First-principles data

Compound & Symmetry & Case & Method & Calculated bandgap energy [eV] & observed \\
\hline
B$_4$Lu$_3$Mg$_2$Y & P-3m1 & - & DFT (r2SCAN) & 0.00 & - \\
BeCuLi$_2$P$_2$ & P-4m2 & - & DFT (r2SCAN) & 0.00 & - \\
CaN$_2$Se$_2$Th$_2$ & R-3m & - & DFT (r2SCAN) & 2.00 & - \\
K2LiYF6 & Fm-3m & - & hybrid DFT (HSE06) & 8.99 & - \\
Hg$_2$ILiS$_2$ & Cmc2$_1$ & - & hybrid DFT (HSE06) & 1.95 & - \\
CaH$_6$IrNa & F-43m & - & DD-r²SCANH with spin-orbit coupling & 5.69 & - \\
Pt$_3$Rb$_2$Te$_4$ & Fmmm & - & hybrid DFT (HSE06) & 1.39 & - \\
CaCs$_2$O$_4$Si & I-4 & - & DFT (r2SCAN) & 4.50 & - \\
Ga$_2$Se$_6$Sr$_3$ & C2/c & - & hybrid DFT (HSE06) & 3.14 & - \\
SrSb2O2(CO3)2 & Ccc2 & - & hybrid DFT (HSE06) & 4.22 & - \\
CsCl-type thallium(I) iodide & - & - & G0W0 with spin-orbit coupling & 1.97 & TlI (Cmcm): band gap 2.8 eV \\
ClF$_2$K & R-3m & - & hybrid DFT (HSE06) & 5.57 & - \\
Hg$_2$Mn$_4$P$_6$Sr$_3$ & C2/m & - & hybrid DFT (HSE06) & 1.23 & - \\
SnI$_2$ (tin diiodide) & Pmma & - & hybrid DFT (HSE06) & 1.78 & SnI2 (C2/m): band gap 2.4 eV \\
AgP$_2$S$_6$Sb & P2$_1$ & - & r²SCAN+rVV10 & 1.83 & - \\
B$_2$CaO$_6$Zr & C2/m & - & hybrid DFT (HSE06) & 5.72 & - \\
AlCoSi & F-43m & - & DFT (r2SCAN) & 0.00 & - \\
CaCdN & P4/nmm & - & DFT-PBE & 0.00 & - \\
AsLiSr & Pnma & - & DD-r²SCANH with spin-orbit coupling & 2.01 & - \\
As$_3$LiSi$_2$ & Cc & - & hybrid DFT (HSE06) & 1.24 & - \\
Ge$_2$PbSe$_3$ & Ama2 & - & r²SCAN+rVV10 & 0.63 & - \\
BiPbPt & P2$_1$3 & - & r²SCAN+rVV10 & 0.00 & - \\
C$_3$CaSSr$_2$ & P2$_1$/m & non-spin-polarized & DFT (r2SCAN) & 0.83 & - \\
AlAsIn$_3$P$_3$ & Pmm2 & - & hybrid DFT (HSE06) & 1.53 & - \\
Be$_5$Sc & P6/mmm & - & DFT (r2SCAN) & 0.00 & - \\
BiS$_5$SbZr & Cm & - & hybrid DFT (HSE06) & 1.13 & - \\
Hg2Si2O5 & C2 & - & hybrid DFT (HSE06) & 4.54 & - \\
As$_2$HgNa$_2$Sr & Pmc2$_1$ & - & hybrid DFT (HSE06) & 0.20 & - \\
NbNS & P21/m & - & DD-r²SCANH with spin-orbit coupling & 1.05 & - \\
CsSnBr2Cl & P4/mmm & - & r²SCAN+rVV10 & 0.46 & CsSnBr2Cl (alloy, Pm-3m): band gap 2.1 eV (diffuse reflectance) \\
ZnZrO$_3$ (zinc zirconate) & R3c & - & DD-r²SCANH with spin-orbit coupling & 6.38 & - \\
NaPZn & P4/nmm & - & hybrid DFT (HSE06) & 1.73 & - \\